First-principles data

## PbNb2GaSb2 in #115, on the lattice of GeNb2GaSb2
HSE06 hybrid DFT results
theoretical band gap: 0.0 eV

## PtMo2S3Se3 in #156
r2SCAN meta-GGA results
theoretical band gap: 0.0 eV

## Na3VS2Se2 in #42
HSE06 hybrid DFT results
theoretical band gap: 1.7 eV

## Mg3ZnO in Pm-3m
HSE06 hybrid DFT results
theoretical band gap: 0.0 eV

## TaPt8 in #139, -1.6% uniaxial strain along [100]
vdW-DF2 results
theoretical band gap: 0.0 eV

## CaSb2SnO6 in #146, +0.75% shear strain between [1-100] and [0001]
rev-vdW-DF2 results
theoretical band gap: 3.1 eV

## PtNiCuAl3 in #156
WC results
theoretical band gap: 0.0 eV

## PdCu in #123, on the lattice of AuCu
r2SCAN meta-GGA results
theoretical band gap: 0.0 eV
observed: unstrained PdCu (Pm-3m): band gap 0 eV (metallic, no gap)

## Ba2YO4 in #139
r2SCAN meta-GGA results
theoretical band gap: 0.0 eV

## C5H3ClN2O2 in P1
DSH results
theoretical band gap: 5.3 eV

## HfZrTi2Si4 in Pm
AM05 results
theoretical band gap: 0.0 eV

## MgHgSi2P4 in #82
r2SCANh results
theoretical band gap: 2.3 eV

## KCs2F3 in #139
HSE06 hybrid DFT results
theoretical band gap: 4.5 eV

## CsAgI2 in #129, on the lattice of CsAgBr2
TASK results
theoretical band gap: 2.1 eV

## Li2TlGaS4 in I-4, on the lattice of Li2TlGaSe4
HISS results
theoretical band gap: 2.9 eV

## tetradymite-type Bi2Te2Se in #166, +3% uniaxial strain along [1-100], other dimensions held
GW (G₀W₀@r2SCAN) results
theoretical band gap: 0.6 eV
observed: Bi2Te2Se (R-3m): band gap 0.3 eV (n-type)

## Ca2AuO2Cl in #166
HSE06 hybrid DFT results
theoretical band gap: 4.1 eV

## nickel(II) perrhenate in #164, +2% biaxial strain in the (0001) plane
GW (G₀W₀@r2SCAN) results
theoretical band gap: 4.9 eV

## mercury(II) telluride in #154, +2% biaxial strain in the (11-20) plane, other dimensions held
r2SCAN meta-GGA results
theoretical band gap: 1.1 eV
observed: unstrained HgTe (F-43m): band gap 0.0 eV (300 K)

## HfZr2GeO8 in Cmm2
evGW0@r2SCAN results
theoretical band gap: 4.4 eV

## TiSnO4 in #119
PBEsol+U results
theoretical band gap: 2.9 eV

## Rb4Li4TeSe3 in #107
WC results
theoretical band gap: 2.2 eV

## ZrPt2Zn in #225
optB88-vdW results
theoretical band gap: 0.0 eV

## ordered Sc0.625Ga0.375N in #47, on the lattice of Sc5In3N8
HSE06 hybrid DFT results
theoretical band gap: 1.9 eV